Calculated properties

InGaSb₂ [P4̄m2], under +3.6% shear between [110] and [001]; PBEsol; computed Eg 0.0 eV; vs experimental value: unstrained Ga0.5In0.5Sb (alloy, F-43m): band gap 0.43 eV
Gd₄O₄SeS [C2/m]; HSE06; computed Eg 3.5 eV
Ba₂TaO₄ [I4/mmm]; HSE06; computed Eg 0.0 eV
BaBi2S6 [P-31m]; PBEsol; computed Eg 0.0 eV
SrZn₅ [P6/mmm]; HSE06; computed Eg 0.0 eV
La₂Sc₂InN₅ [R3m]; rev-vdW-DF2; computed Eg 0.4 eV
Mg2Cd2Hg2TeS5 [C2], +3% uniaxial strain along [010]; HSE06; computed Eg 1.5 eV
copper dialuminide (CuAl₂) [P2₁/m]; HSE06; computed Eg 0.0 eV; vs experimental value: CuAl2 (CuAl2 type, I4/mcm): band gap 0 eV (a metal, no gap)
La3LuS4 [Cmmm]; MS-B86bl; computed Eg 0.0 eV
SnBi₄S₇ [P3̄m1], +2.4% strain along the [112̄0] axis, no transverse cell relaxation; PBE0; computed Eg 1.6 eV
RuRh₃Al₄ [Pmmm]; LDA; computed Eg 0.0 eV
Ca3Al2O6 [I4/mmm], at 6 GPa; MN12-SX; computed Eg 4.3 eV
Rb2MgGeTe4 [I-42m]; PBEsol; computed Eg 0.7 eV
NaCdGaTe₃ [Cm]; TPSSh; computed Eg 1.2 eV
Sr₂HgO₃ [R3̄m], same cell size and shape as Ba₂HgO₃; HSE06; computed Eg 3.3 eV
Na₂LaO₆I [R3̄], -2% (112̄0) biaxial strain; r2SCAN+rVV10; computed Eg 3.5 eV
InSn₃ [I4/mmm]; WC; computed Eg 0.0 eV
Sc2CF2 [R-3m], +2.25% biaxial strain in the (0001) plane, other dimensions held; HISS; computed Eg 2.4 eV
InNbO4 [C2/m]; HSE03; computed Eg 5.1 eV
CdTiSeO₆ [P312]; HSE06; computed Eg 3.3 eV
KBaSrO₆I [R3]; CAM-B3LYP; computed Eg 7.0 eV
NaGaAs [C2/m]; HSE06; computed Eg 0.6 eV
Ga₃AlPAs₃ [Pmm2], +1% (001) biaxial strain; r2SCAN; computed Eg 1.4 eV
barium trisulfide (BaS₃) [P4̄2₁m]; HSE06; computed Eg 2.4 eV; vs experimental value: BaS3 (P-421m): band gap 2.51 eV (nanostructure, diffuse reflectance)